DFT results

We ran rVV10 on C3H3BrN2S3 (P21/m) (under biaxial strain of -0.5% in the (001) plane) and found that its electron effective mass is 3.68 m_e.
When fcc Ar is calculated with HSE06+D3, the calculated minimum direct band gap is 10.20 eV. Experiment gives it an optical gap of 12.06 eV (n=1 exciton in vacuum-ultraviolet absorption).